compound, symmetry, system, experiment, theory, remark, result
TiS, P-6m2, -, "TiS (hexagonal, P63/mmc): formation enthalpy -269 kJ/mol (298 K)", PBE, -, heat of formation -1.48 eV atom⁻¹
Mg5Zn2O7, R-3m, -, -, optB88-vdW, doubtful: it includes the strain energy of another functional's geometry, heat of formation -2.66 eV atom⁻¹
La2S2Te, P-3m1, on the lattice of Nd2S2Te, -, PBE, without LO-TO splitting, highest-frequency Γ mode without LO–TO splitting 267 cm⁻¹
ordered Sc0.5In0.5N, R-3m, -, -, PBEsol, -, lowest optical phonon frequency at Γ (imaginary shown as negative) 133.3 cm⁻¹; one-third of the trace of the high-frequency dielectric tensor 9.089; zero-frequency electronic refractive index (directional average) 3.015; double refraction (ne − no) -0.087
NaNS2, Imm2, -, -, PBE, -, electron band mass 1.71 m0
AlVC2, P3m1, (0001) in-plane biaxial strain of +2%, -, PBE, -, electronic density of states near the Fermi level (within about 0.2 eV) 0.285 states/eV per atom
Pt2NiCuAl5, P3m1, 1.5 GPa, -, PBE, -, V/N 16.5 Å³/atom
RbLaSn2S6, P4/mmm, -, -, PET-OMat-S (machine-learned potential), -, V/N 25.7 Å³/atom
Pt2S2SeTe, P3m1, -, -, PBE+D3(BJ), -, density 9.156 g/cc; mean nearest-neighbor separation 2.526 Å; lattice constant a 3.570 Å; unit-cell edge length c 21.72 Å; mean distance d_avg of the 6 nearest atoms from the Pt site 2.547 Å
GeGa3SbS7, P3m1, -, -, LDA, -, V/N 18.8 Å³/atom
ZrNbC2, P4/mmm, lattice parameters set to TiNbC2 values, -, PBEsol, -, electronic density of states near the Fermi level (within about 0.2 eV) 0.287 states/eV per atom; mean Fermi speed 7.025 10⁵ m/s
NiAs-type MoN, P63/mmc, "+1.5% shear, axes [0001] and [11-20]", -, PBEsol, -, mean nearest-neighbor separation 2.143 Å; shortest center-to-vertex distance in the N coordination polyhedron 2.143 Å; longest N bond length in the first coordination shell 2.171 Å
YIn2AlN4, Pmm2, -, -, PBE, -, heat of formation -0.38 eV atom⁻¹
MgSiN2, R3m, -, "MgSiN2 (Pna21): smallest direct gap 6.35 eV (film, optical transmittance)", HSEsol, -, computed minimum vertical band gap 2.811 eV
PbGe3, P63mc, -, -, PET-MAD-S 1.6 (machine-learned potential), -, elastic stiffness constant C44 22.33 GPa; Poisson's ratio (Hill) 0.291; polycrystalline longitudinal sound velocity 3.653 km/s; aggregate shear-wave velocity VS 1.984 km/s; elastic-constant Debye temperature TD 218.0 K
ordered Sn0.5Si0.5O2, Cmmm, -, -, PW91, -, V/N 10.2 Å³/atom
Li4TaCo3O8, R-3m, -, -, PBEsol, -, lattice constant a 5.824 Å; unit-cell edge length c 14.67 Å; density 5.937 g/cc; mean nearest-neighbor separation 2.026 Å
K2Hf2O5, Pnna, (001) in-plane biaxial strain of -1.5%, -, PBEsol, -, lattice constant a 5.694 Å; b-axis lattice constant 10.48 Å; unit-cell edge length c 8.792 Å; density 6.519 g/cc; mean nearest-neighbor separation 2.132 Å; shortest center-to-vertex distance in the K coordination polyhedron 2.510 Å
CsCl-type CaHg, Pm-3m, -, -, MACE-MPA-0 (machine-learned potential), without LO-TO splitting, highest-frequency Γ mode without LO–TO splitting 113 cm⁻¹
fcc Ni, -, -, "volume 10.94 Å³/atom (293 K, diffraction)", LDA, -, V/N 10.1 Å³/atom
SnPbSeTe, P4/mmm, uniaxial [001] strain of -1.5%, -, r2SCAN, -, lattice constant a 4.470 Å; unit-cell edge length c 6.184 Å; density 7.155 g/cc; mean nearest-neighbor separation 3.092 Å; shortest center-to-vertex distance in the Te coordination polyhedron 3.092 Å; longest Te bond length in the first coordination shell 3.161 Å
PdAu2In3, R3m, at 2 GPa, -, PET-OMat-S (machine-learned potential), -, V/N 22.5 Å³/atom
tetragonal SrZrO3, I4/mcm, -, SrZrO3 (Pnma): formation enthalpy -1767.3 kJ/mol (298 K), PBEsol, -, heat of formation -3.38 eV atom⁻¹
NaLaO2, R-3m, -, -, HSE06@PBE, -, computed minimum vertical band gap 5.934 eV